PBE0@PBE predicts that a 2D sheet of skippenite (Bi2Se2Te) (N = 3 layers) has a theoretical band gap of 1.6 eV. Measurements on bulk Bi2Se2Te (alloy, R-3m) find a band gap of 0.25 eV (ARPES at 10-80 K). DFT-PBEsol predicts that ordered In0.5Al0.5N(10-10) surface [R-3m] (5.4 Å slab) has a theoretical band gap of 0.0 eV. In experiments on In0.5Al0.5N (alloy, wurtzite, P63mc), the optical gap is 2.56 eV (film, sputtered on sapphire, degenerate n-type 10^20-10^21 cm-3, Burstein-Moss shifted). DFT-PBEsol predicts that the (010) facet of platinum palladium selenide (PtPdSe4) [P21/c] (8.9 Å slab) has a theoretical band gap of 0.3 eV. DFT-PBEsol gives Hf4Sr2PbBaO12 [I4/mmm] a theoretical band gap of 3.3 eV. revPBE predicts that the (110) facet of Au-Cu-Al compound AuCu2Al [Pmmm] (6.6 Å slab) has a theoretical band gap of 0.0 eV. HSE06@PBE gives hafnia(100) surface [P42/nmc] (10.8 Å slab) a theoretical band gap of 5.6 eV. Experimentally, bulk HfO2 (phase not stated) has a band gap of 5.5 eV. DFT-PBE predicts that the (100) facet of Nb-W compound NbW2 [Fmmm] (6.4 Å slab) has a theoretical band gap of 0.0 eV. PBE+D3 predicts that 4H-copper(0001) surface [P63/mmc] (14.7 Å slab) has a theoretical band gap of 0.0 eV. In the lab, bulk Cu (phase not stated) shows a band gap of 0 eV (a metal, no gap). DFT-PBE gives the (11-20) surface of VNbCN [P3m1] (7.3 Å film) a theoretical band gap of 0.0 eV. DFT (LDA) gives a (110)-oriented film of tungsten dioxide (~10 Å thick) a theoretical band gap of 0.0 eV. DFT-PBE predicts that the (11-20) facet of Bi-Pd compound BiPd [P63/mmc] (6.5 Å slab) has a theoretical band gap of 0.0 eV. Experimentally, bulk BiPd (orthorhombic, Cmc21) has a band gap of 0 eV (a metal, no gap). DFT-PBE predicts that yttrium gallium oxide (YGaO3) [R-3c] has a theoretical band gap of 3.5 eV. HSE06@PBE predicts that rh-indium(III) oxide(0001) surface (4.8 Å slab) has a theoretical band gap of 2.6 eV. In experiments on bulk In2O3 (corundum (α), R-3c), the optical gap is 3.7 eV. DFT (r2SCAN) predicts that CdInS2Br [C2/m] has a theoretical band gap of 1.9 eV. B3LYP gives strontium calcium tin oxide (SrCaSn2O6) [Fm-3m] a theoretical band gap of 3.1 eV. PBE+D3(BJ) predicts that a 2D sheet of ordered InTe0.5Se0.5 [R3m] (N = 3 layers) has a theoretical band gap of 0.5 eV. r2SCAN+D3(BJ) predicts that a 2D sheet of epsilon-gallium telluride (N = 3 layers) has a theoretical band gap of 1.0 eV. When GaTe (C2/m) is measured, the band gap is 1.67 eV (nanostructure, 4 layers, room-temperature photoluminescence peak). HSE06@PBE gives NaLiPNbS6 [R3] a theoretical band gap of 1.5 eV. DFT-PBEsol gives ordered CoGe0.5Si0.5(100) surface [P21] (13.6 Å slab) a theoretical band gap of 0.0 eV. DFT-PBE predicts that alane(11-20) surface [R-3c] (9.0 Å slab) has a theoretical band gap of 2.0 eV. When bulk AlH3 (R-3c) is measured, the optical gap is 3.72 eV (powder, UV-vis diffuse reflectance absorption edge). DFT-PBEsol gives TiZrHfGeO8 [I-4] a theoretical band gap of 3.2 eV. HSE06@PBE gives the (100) surface of θ-Al2O3 [C2/m] (5.7 Å film) a theoretical band gap of 6.2 eV. In experiments on bulk Al2O3 (θ, C2/m), the band gap is 7.4 eV. DFT (r2SCAN) gives Pb3Se2Te [Immm] a theoretical band gap of 0.7 eV. PW91 gives Ag2K4AsP [Amm2] a theoretical band gap of 1.2 eV.